Calculated properties

TaTiMo₁₀ [No. 2] by r2SCAN+SOC -> mean atomic volume 16 Å3/atom
Hf₂TaNbGe₂ [No. 115] by HSE -> mean atomic volume 18 Å3/atom
Ta3Nb2Mo [Cmmm] by r²SCAN -> mean atomic volume 18 Å3/atom
rhombohedral BaTiO₃ [No. 160] by r²SCAN -> mean atomic volume 13 Å3/atom [expt.: volume = 12.84 Å³/atom (diffraction)]